Compound	Space group	measured	Functional	Result
C17H17N3OS	P-1	-	r2SCAN+rVV10	energy spacing of the two uppermost valence bands 0.03 eV
Zn2MnNbO6	P1, #1	-	r2SCAN+U	average electron effective mass 1.20 m_0
strontium diazenide	C2/c, #15	SrN2 (I4/mmm): bulk modulus 78 GPa (298 K, synchrotron powder XRD in a diamond-anvil cell)	DFT (r2SCAN)	modulus of rigidity 38.0 GPa; E-modulus 95.9 GPa; Poisson coefficient 0.26; density 4.16 g/cc; bulk modulus 66.9 GPa; universal anisotropy 1.6
Pb3MnBr6Cl2	C2/m	-	r2SCAN+U+rVV10 shifted to the HSE06 gap	refractive index in the long-wavelength limit 2.11; electronic contribution to the dielectric constant 4.46; n at 589 nm 2.21; long-wavelength Δn 0.092; optical birefringence at 589 nm 0.110; Abbe coefficient 16
RbPbMn2Cl8	P-3, #147	-	r2SCAN+U+rVV10	local magnetic moment on Pb -0.12 μB; local magnetic moment on Mn 4.18 μB
Sr3Sn2Ge2	Immm, #71	-	DFT (r2SCAN)	imaginary part of the dielectric constant due to interband transitions at 3 eV 15; imaginary part of the dielectric constant due to interband transitions at 5 eV 5.7
La2Pd12P7	P-3	-	DFT (r2SCAN)	bandwidth of hyperbolic dispersion 0.00 eV; average interband ε₂ between 800 and 2500 nm 35
YFe3Si2	P63/mmc, #194	-	DFT (r2SCAN)	average partial charge on yttrium by Bader partitioning 1.70 e; average partial charge on iron by Bader partitioning -0.15 e; average partial charge on silicon by Bader partitioning -0.63 e
SrCd2F6	P-31m	-	r2SCAN + SOC	spin splitting ΔEVB 0.00 meV; valence-band spin-splitting strength αv 0.00 eV Å; spin splitting ΔCB 0.00 meV; conduction-band spin-splitting coefficient α 0.00 eV Å
usovite-type Ba2CaCuFe2F14	-	volume 13.65 Å³/atom (diffraction)	r2SCAN+U	atomic volume 13.7 Å^3/atom
Sc2Pd3Si	P63/mmc, #194	-	DFT (r2SCAN)	wavelength at the reflectance minimum 520 nm; R at the reflectance dip 50 %
CoNi8Ir2	C2/m, #12	-	DFT (r2SCAN)	3d-projected electron count per Co site in the occupied bands 7.7; cobalt 3d band centre (filled states only, Fermi level at zero) -2.93 eV; 3d-projected electron count per Ni site in the occupied bands 8.8; nickel 3d band centre (filled states only, Fermi level at zero) -2.34 eV; 5d-projected electron count per Ir site in the occupied bands 8.0; iridium 5d band centre (filled states only, Fermi level at zero) -3.70 eV
Pd4Pt2Cu3	C2/m, #12	-	DFT (r2SCAN)	average partial charge on palladium by Bader partitioning -0.10 e; average partial charge on platinum by Bader partitioning -0.28 e; average partial charge on copper by Bader partitioning 0.32 e
Ca2ZnSnF8	P2/m	-	DFT (r2SCAN)	44 component of the elastic stiffness tensor in Voigt notation 7.5 GPa; 55 component of the elastic stiffness tensor in Voigt notation 24.5 GPa; 66 component of the elastic stiffness tensor in Voigt notation 42.6 GPa; 15 component of the elastic stiffness tensor in Voigt notation 1.6 GPa; 25 component of the elastic stiffness tensor in Voigt notation 5.9 GPa; 35 component of the elastic stiffness tensor in Voigt notation -1.0 GPa
Zr2MnIr2CuAl2	P-4m2, #115	-	DFT (r2SCAN)	NN Cu–Al separation 2.72 Å; NN Ir–Al separation 2.72 Å; NN Zr–Ir separation 2.72 Å; NN Zr–Mn separation 2.75 Å
LaSnSb	Cmcm, #63	-	r2SCAN+rVV10	orbital-resolved DOS at EF for La 5d (eV⁻¹ per La atom) 0.43; orbital-resolved DOS at EF for La 4f (eV⁻¹ per La atom) 0.11; orbital-resolved DOS at EF for Sn 5s (eV⁻¹ per Sn atom) 0.056; orbital-resolved DOS at EF for Sn 5p (eV⁻¹ per Sn atom) 0.38; orbital-resolved DOS at EF for Sb 5s (eV⁻¹ per Sb atom) 0.011; orbital-resolved DOS at EF for Sb 5p (eV⁻¹ per Sb atom) 0.30
La6CoRhPt2	R3, #146	-	DFT (r2SCAN)	atomic volume 29.9 Å^3/atom
La3Pt2Zn4	C2/m, #12	-	DFT (r2SCAN)	color coordinate L* 82; a* value 3; color parameter b* 18; metric chroma C*ab 18
SrUCl6	R-3	-	r2SCAN+U	average electron effective mass 41.00 m_0
Mg2Au4Sn	C2/m, #12	-	DFT (r2SCAN)	atomic volume 18.5 Å^3/atom
PtTe2	P-3m1	-	r2SCAN+rVV10	incompressibility 57 GPa
lanthanum hafnate	Cmc21, #36	-	r2SCAN shifted to the HSE06 gap	refractive index in the long-wavelength limit 2.00; electronic contribution to the dielectric constant 4.01; n at 589 nm 2.04; long-wavelength Δn 0.024; optical birefringence at 589 nm 0.026; Abbe coefficient 42
C26H32N2O13	C2, #5	-	r2SCAN+rVV10	average partial charge on carbon by Bader partitioning 0.50 e; average partial charge on hydrogen by Bader partitioning 0.17 e; average partial charge on oxygen by Bader partitioning -1.21 e; average partial charge on nitrogen by Bader partitioning -1.31 e
Nb2RhIr9	P4/mmm, #123	-	DFT (r2SCAN)	atomic volume 14.6 Å^3/atom
Ba4Zn3Ga2	C2/m	-	DFT (r2SCAN)	average Bader volume of Ba 36.1 Å³; average Bader volume of Zn 27.4 Å³; average Bader volume of Ga 26.9 Å³
LaTiTeO6	P312, #149	-	DFT (r2SCAN)	Fermi-level density of states g(EF) in the presence of SOC 0.17 per eV per atom
La3In5S12	Ia-3d	-	r2SCAN+rVV10	band-gap shift per unit pressure 37.4 meV/GPa; calculated band gap volume deformation potential -2.65 eV; calculated slope of the minimum direct gap vs. ln(V/V0) -2.65 eV; bulk modulus 70.6 GPa
Ti3MnPd4	P4/mmm, #123	-	DFT (r2SCAN)	local magnetic moment on Mn 3.33 μB
Y5Pd4Al	P4/mmm, #123	-	DFT (r2SCAN)	E_form -0.80 eV/atom
La3PbC	Pm-3m	-	DFT (r2SCAN)	imaginary part of the dielectric constant due to interband transitions at 0.5 eV 5.9; imaginary part of the dielectric constant due to interband transitions at 0.75 eV 21; imaginary part of the dielectric constant due to interband transitions at 1 eV 32; imaginary part of the dielectric constant due to interband transitions at 1.25 eV 15; imaginary part of the dielectric constant due to interband transitions at 1.5 eV 13; imaginary part of the dielectric constant due to interband transitions at 2 eV 13
LaMg6In2	P4/mmm, #123	-	DFT (r2SCAN)	imaginary part of the dielectric constant due to interband transitions at 0.5 eV 65; imaginary part of the dielectric constant due to interband transitions at 0.75 eV 49; imaginary part of the dielectric constant due to interband transitions at 1 eV 52; imaginary part of the dielectric constant due to interband transitions at 1.25 eV 51; imaginary part of the dielectric constant due to interband transitions at 1.5 eV 36; imaginary part of the dielectric constant due to interband transitions at 2 eV 22
C14H18N2Ni2O14	P-1	-	r2SCAN+U+rVV10 shifted to the HSE06 gap	refractive index at 589 nm in a direction 28° from the b axis 1.67; refractive index n at 46° from [100] (λ = 589 nm) 1.76; 589 nm refractive index for polarization 37° off the c-axis 1.82